First-principles data

Task: estimate the SevenNet-0 (machine-learned potential) result for Ru2RhPt [P3m1].
Answer: elastic constant C44 41.80 GPa, Poisson's ratio (Hill average) 0.408, longitudinal speed of sound in a polycrystal 4.807 km/s, transverse speed of sound in a polycrystal 1.895 km/s and elastic Debye temperature 262.1 K

Task: estimate the GGA-PBEsol result for ZnHg2STe2 [P3m1] (on the lattice of CdHg2STe2).
Answer: elastic constant C44 15.54 GPa, Poisson's ratio (Hill average) 0.283, longitudinal speed of sound in a polycrystal 2.905 km/s, transverse speed of sound in a polycrystal 1.598 km/s and elastic Debye temperature 168.2 K

Q: What does MACE-MPA-0 (machine-learned potential) give for Fe7Co3Pd3Ni [P4mm]?
A: The elastic constant C44 is 110.6 GPa.

Q: What does MACE-MPA-0+D3(BJ) (machine-learned potential) give for NaLiNb2Se6 [R3] (remark: doubtful: the cell is unstable against strain in DFT)?
A: The elastic constant C44 is 2.42 GPa and the Poisson's ratio (Hill average) is 0.438.

Q: What does PET-OMat-S (machine-learned potential) give for In5AlP6 [P3m1]?
A: The elastic constant C44 is 29.08 GPa.

Task: estimate the EAM (force field) result for L10 PdNi.
Answer: elastic constant C44 79.22 GPa, Poisson's ratio (Hill average) 0.356, longitudinal speed of sound in a polycrystal 4.601 km/s, transverse speed of sound in a polycrystal 2.176 km/s and elastic Debye temperature 309.0 K

Task: estimate the GFN1-xTB (tight binding) result for GaAl3As3P [R3m].
Answer: elastic constant C44 26.78 GPa, Poisson's ratio (Hill average) 0.294, Vickers hardness (empirical estimate) 4.694 GPa, longitudinal speed of sound in a polycrystal 5.276 km/s, transverse speed of sound in a polycrystal 2.852 km/s and elastic Debye temperature 337.8 K

Task: estimate the MACE-MPA-0 (machine-learned potential) result for Sc3AlN4 [R-3m].
Answer: elastic constant C44 138.7 GPa, Poisson's ratio (Hill average) 0.217, longitudinal speed of sound in a polycrystal 9.888 km/s, transverse speed of sound in a polycrystal 5.941 km/s and elastic Debye temperature 886.6 K

Q: What does SevenNet-l3i5+D3(BJ) (machine-learned potential) give for W2Mo2S7Se [P3m1]?
A: The elastic constant C44 is 9.47 GPa and the Poisson's ratio (Hill average) is 0.300.

Q: What does MACE-MPA-0 (machine-learned potential) give for KAg2PS4 [I-42m]?
A: The elastic constant C44 is 12.61 GPa, the Poisson's ratio (Hill average) is 0.343, the longitudinal speed of sound in a polycrystal is 3.654 km/s, the transverse speed of sound in a polycrystal is 1.786 km/s and the elastic Debye temperature is 208.8 K.

Task: estimate the SevenNet-l3i5 (machine-learned potential) result for Bi3Sb5 [R3m].
Answer: elastic constant C44 16.09 GPa

Q: What does SevenNet-l3i5 (machine-learned potential) give for In5PAs3Sb [R3m]?
A: The elastic constant C44 is 18.21 GPa, the Poisson's ratio (Hill average) is 0.303, the Vickers hardness (empirical estimate) is 3.077 GPa, the longitudinal speed of sound in a polycrystal is 3.723 km/s, the transverse speed of sound in a polycrystal is 1.979 km/s and the elastic Debye temperature is 211.0 K.

Q: What does WC give for rock-salt scandium monosulfide?
A: The elastic constant C44 is 36.71 GPa, the Poisson's ratio (Hill average) is 0.274, the longitudinal speed of sound in a polycrystal is 7.250 km/s, the transverse speed of sound in a polycrystal is 4.043 km/s and the elastic Debye temperature is 520.2 K.

Q: What does GFN1-xTB (tight binding) give for In3AlN4 [P3m1]?
A: The elastic constant C44 is 24.64 GPa.

Task: estimate the PET-OMat-S (machine-learned potential) result for CoPd2Ni [P3m1].
Answer: elastic constant C44 45.99 GPa, Poisson's ratio (Hill average) 0.345, longitudinal speed of sound in a polycrystal 4.957 km/s, transverse speed of sound in a polycrystal 2.413 km/s and elastic Debye temperature 340.7 K

Q: What does PW91 give for HfN [Fm-3m] (on the lattice of TiN)?
A: The elastic constant C44 is 141.4 GPa, the Poisson's ratio (Hill average) is 0.309, the longitudinal speed of sound in a polycrystal is 7.437 km/s, the transverse speed of sound in a polycrystal is 3.909 km/s and the elastic Debye temperature is 611.3 K.
In the lab, unstrained HfN (B1, Fm-3m) shows a Debye temperature of 421 K (calorimetric, computed per mole of metal atoms, not per mole of all atoms, low-temperature specific heat). In the lab, unstrained HfN (cubic, Fm-3m) shows a Poisson's ratio of 0.25.

Q: What does MACE-MPA-0 (machine-learned potential) give for 2H delafossite copper aluminum oxide?
A: The elastic constant C44 is 37.20 GPa, the Poisson's ratio (Hill average) is 0.308, the longitudinal speed of sound in a polycrystal is 7.354 km/s, the transverse speed of sound in a polycrystal is 3.873 km/s and the elastic Debye temperature is 592.2 K.

Task: estimate the PET-OMat-S (machine-learned potential) result for MnTi2ZrO6 [R3].
Answer: elastic constant C44 57.87 GPa, Poisson's ratio (Hill average) 0.346, longitudinal speed of sound in a polycrystal 7.171 km/s, transverse speed of sound in a polycrystal 3.482 km/s and elastic Debye temperature 515.8 K

Q: What does MACE-MPA-0 (machine-learned potential) give for MgZn4S4Se [R3m]?
A: The elastic constant C44 is 23.09 GPa.

Task: estimate the GGA-PBEsol result for In3PBi2 [P3m1].
Answer: elastic constant C44 14.64 GPa, Poisson's ratio (Hill average) 0.331, longitudinal speed of sound in a polycrystal 3.089 km/s, transverse speed of sound in a polycrystal 1.554 km/s and elastic Debye temperature 161.1 K

Task: estimate the GGA-PBE result for wurtzite InN [P63mc] (remark: doubtful).
Answer: elastic constant C44 45.09 GPa, Poisson's ratio (Hill average) 0.314, Vickers hardness (empirical estimate) 7.721 GPa, longitudinal speed of sound in a polycrystal 5.361 km/s, transverse speed of sound in a polycrystal 2.791 km/s and elastic Debye temperature 366.8 K
When InN (P63mc) is measured, the Knoop hardness is 1140 kgf/mm² (wurtzite) and the Debye temperature is 660 K (wurtzite, calorimetric, calorimetry). When InN (P63mc) is measured, the C44 is 55 GPa (film, grazing-incidence inelastic x-ray scattering).

Task: estimate the PET-OMat-S (machine-learned potential) result for GdFe2Ge2 [I4/mmm].
Answer: elastic constant C44 70.14 GPa, Poisson's ratio (Hill average) 0.287, longitudinal speed of sound in a polycrystal 4.578 km/s, transverse speed of sound in a polycrystal 2.502 km/s and elastic Debye temperature 326.3 K

Task: estimate the DFT-LDA result for rock-salt NbC [Fm-3m].
Answer: elastic constant C44 178.4 GPa, Poisson's ratio (Hill average) 0.227, longitudinal speed of sound in a polycrystal 8.852 km/s, transverse speed of sound in a polycrystal 5.260 km/s and elastic Debye temperature 785.3 K
Experimentally, it has a C44 of 150 GPa (rock salt, single crystal), a Poisson's ratio of 0.22 (cubic, 293 K) and a Debye temperature of 761 K (NaCl type, calorimetric).

Q: What does PET-OMat-S+D3(BJ) (machine-learned potential) give for Ga3Sc2InN6 [P3m1]?
A: The elastic constant C44 is 102.9 GPa, the Poisson's ratio (Hill average) is 0.253, the longitudinal speed of sound in a polycrystal is 7.439 km/s, the transverse speed of sound in a polycrystal is 4.278 km/s and the elastic Debye temperature is 643.0 K.

Q: What does PET-OMAD-S (machine-learned potential) give for MgLa6Ga [P4/mmm]?
A: The elastic constant C44 is 13.95 GPa.

Task: estimate the MACE-MPA-0 (machine-learned potential) result for Al3P2As [P3m1].
Answer: elastic constant C44 36.34 GPa

Q: What does MACE-MPA-0 (machine-learned potential) give for Ga2Al2Sb3As [R3m]?
A: The elastic constant C44 is 23.14 GPa.

Q: What does GGA-PBE give for NiSe [Fm-3m] (at 3 GPa)?
A: The elastic constant C44 is 20.29 GPa, the Poisson's ratio (Hill average) is 0.361, the longitudinal speed of sound in a polycrystal is 4.886 km/s, the transverse speed of sound in a polycrystal is 2.281 km/s and the elastic Debye temperature is 309.3 K.

Q: What does SevenNet-0 (machine-learned potential) give for HfVN2 [P4/mmm]?
A: The elastic constant C44 is 36.97 GPa, the Poisson's ratio (Hill average) is 0.406, the longitudinal speed of sound in a polycrystal is 5.978 km/s, the transverse speed of sound in a polycrystal is 2.374 km/s and the elastic Debye temperature is 365.6 K.

Q: What does DFT-LDA give for L12 PdPt3?
A: The elastic constant C44 is 107.5 GPa, the Poisson's ratio (Hill average) is 0.383, the longitudinal speed of sound in a polycrystal is 4.521 km/s, the transverse speed of sound in a polycrystal is 1.967 km/s and the elastic Debye temperature is 270.8 K.

Q: What does GGA-PBE give for W [Im-3m]?
A: The elastic constant C44 is 142.9 GPa, the Poisson's ratio (Hill average) is 0.292, the longitudinal speed of sound in a polycrystal is 5.155 km/s, the transverse speed of sound in a polycrystal is 2.795 km/s and the elastic Debye temperature is 367.3 K.
Measurements on W (Im-3m) find a C44 of 157 GPa (bcc, single crystal), a Poisson's ratio of 0.28 (wire), a longitudinal speed of sound of 5.41 km/s (bulk (plate) velocity, drawn), a transverse speed of sound of 2.884 km/s (300 K, isotropic average from single-crystal elastic constants) and a Debye temperature of 383 K (A2).

Task: estimate the DFT-LDA result for tellurium-I (remark: doubtful).
Answer: elastic constant C44 55.46 GPa, Poisson's ratio (Hill average) 0.245, longitudinal speed of sound in a polycrystal 3.494 km/s, transverse speed of sound in a polycrystal 2.030 km/s and elastic Debye temperature 211.7 K
In the lab, Te (P3121) shows a C44 of 32.7 GPa (trigonal, single crystal, 298 K), a Poisson's ratio of 0.33 (hexagonal), a longitudinal speed of sound of 2610 m/s (hexagonal, 293 K), a transverse speed of sound of 1.41 km/s (polycrystal, 98% dense, ultrasonic pulse-echo) and a Debye temperature of 153 K (low-temperature value).